First-principles data

At the r2SCAN meta-GGA level, the (110) facet of Be2 W1 [I4/mmm] shows a work function φ of 4.31 eV.
According to HSE06 hybrid DFT, Ag2 Hg1 Si1 Te4 [Pc] has a calculated bandgap of 1.14 eV.
According to r2SCAN meta-GGA, Ga4 Pt1 [Im-3m] has an enthalpy of formation of -0.08 eV/atom.
At the r2SCAN+rVV10 level, La8 Mg2 P3 S6 [P-3m1] shows a width of the energy window where the principal components of Re ε differ in sign of 0.00 eV, a chroma of 14, a CIELAB L* of 50, a CIELAB red–green component of -6, a b* value of -13 and a lowest principal plasma energy of 0.50 eV.
According to r2SCAN meta-GGA, SmNiZn2 [Cmcm] (remark: 4f moments left out) has a net magnetization of 0.00 μ_B/atom.
At the r2SCAN meta-GGA level, the (100) surface of CoPt [Pmma] shows a γ_surf of 1.86 J m-2.
At the HSE06 hybrid DFT level, calciborite (CaB2O4) [Pccn] shows a calculated bandgap of 7.90 eV.
According to r2SCAN meta-GGA, Sc2Ti5O13 [P-1] has a bulk modulus of 191 GPa.
At the r2SCAN meta-GGA level, As2 Be8 Ge1 Se7 Si2 [P-4m2] shows a bulk modulus of 80 GPa.
According to HSE06 hybrid DFT, wolframite-type ScNbO4 has a calculated Eg^dir of 5.22 eV, a density of 4.83 g/cm3 and a decomposition energy ΔEd (compound minus competing phases) of -51 meV per atom. Experimentally, ScNbO4 (P2/c) has an optical gap of 4.8 eV (from a fit with excitons, not a Tauc plot, at room temperature, by diffuse reflectance, on a powder).
According to Boltzmann equation in PET-MAD, on a structure that the potential relaxed and DFT didn't, Al2 O4 Sr1 [P2_1] (temperature: 300) has an average κL at 300 K (MLIP, BTE) of 2.33 W m⁻¹ K⁻¹, a largest principal value of the lattice thermal conductivity tensor at 300 K (machine learning interatomic potential, phonon BTE) of 2.67 W m⁻¹ K⁻¹, a Boltzmann-transport lattice thermal conductivity κl along the poorest-conducting direction at 300 K from a machine-learned force field of 2.01 W m⁻¹ K⁻¹, a κL,max/κL,min at 300 K (MLIP, BTE) of 1.33, an average isotopically pure lattice thermal conductivity at 300 K (BTE, machine-learning potential) of 2.33 W m⁻¹ K⁻¹ and a MLIP-BTE average phonon linewidth normalized by frequency at 300 K of 2.30 %.
According to a fit to the RPA's screening (on r2SCAN's bands), B2 O3 [Cc] has a range-separation parameter of 1.60 Å⁻¹.
At the HSE06 hybrid DFT level, Ac2 Ge2 O7 [Fd-3m] shows a calculated bandgap of 2.96 eV.
At the HSE06 hybrid DFT level, Bi1 Fe2 Gd1 O6 [R3] shows a calculated Eg^dir of 3.34 eV and a calculated band gap with SOC of 3.06 eV. When Bi1 Fe2 Gd1 O6 (alloy, Pnma) is measured, the band gap is 1.8 eV (UV-vis absorption).
According to r2SCAN meta-GGA, the (210) facet of half-Heusler HfCoSb [F-43m] (NM calculation) (remark: may be polar) has a γ_surf of 2.15 J m-2.
According to Boltzmann equation in the hybrid HSE06, As2 Co2 Ni1 O8 [P2_1/c] (remark: without scattering by spins) has a lattice thermal conductivity anisotropy ratio κ_max/κ_min at 300 K (BTE, HSE06) of 1.70, a κL along the lowest-κ direction at 300 K (HSE06, BTE) of 3.10 W m⁻¹ K⁻¹ and a directionally averaged HSE06 κL at 300 K of 4.2 W m⁻¹ K⁻¹.
According to G0W0 with spin-orbit coupling, Cd2TeS [P-4m2] has a calculated bandgap of 1.42 eV.
At the r2SCAN+U level, Cu2 Lu2 O5 [Pna2_1] shows a density of 8.23 g/cm3 and a decomposition energy ΔEd (compound minus competing phases) of 21 meV per atom.
At the r2SCANh level, Ag1 La1 O6 Ti2 [R32] shows a high-frequency dielectric constant of 6.03, a lowest zone-centre optical mode frequency of -104 cm-1 and a highest zone-centre vibrational frequency including the LO shift of 834 cm-1.
At the isotropic Eliashberg theory in r2SCAN level, P3 Pd1 [Im-3] (spin-orbit: if heavy) shows an isotropic Eliashberg Tc of 6.3 K.
At the r2SCAN+U level, Co1 La1 O3 [C2/c] shows a density of 6.88 g/cm3 and a decomposition energy ΔEd (compound minus competing phases) of 7 meV per atom. When Co1 La1 O3 (R-3c) is measured, the density is 7280 kg/m³ (298 K, theoretical density from lattice constants).
At the r2SCAN meta-GGA level, the (110) surface of Pb2GeTa4O13 [P21] shows a γ_surf of 1.01 J m-2.
According to HSE06 hybrid DFT, Ca2 Hf4 O13 Sr3 [Cmc2_1] has a net magnetization of 0.00 μ_B/atom.
At the r2SCAN+rVV10 level, InGaN2 [Pna21] shows a net magnetization of 0.00 μ_B/atom.